First-principles data

Calculations on rock-salt YSb (Fm-3m) with PBE+D3 yield a B0 of 66 GPa. Measurements on it find a bulk modulus of 66 GPa (NaCl type).

With GGA-PBE, we obtain for fluorite uranium dioxide a B0 of 200 GPa. Experiment gives it a bulk modulus of 210 GPa (fluorite, isothermal, powder diffraction).

With AM05, Reuss's bound, as under hydrostatic pressure, we obtain for niobium triselenide (No. 11) a B0 of 3 GPa.

Calculations on calcium tungstate (No. 88) with PET-OMat, Reuss's bound at 300 K, on a structure that the potential relaxed and DFT didn't yield a B0 of 65 GPa. In experiments on it, the bulk modulus is 74 GPa (scheelite, powder, ADXRD in diamond-anvil cell).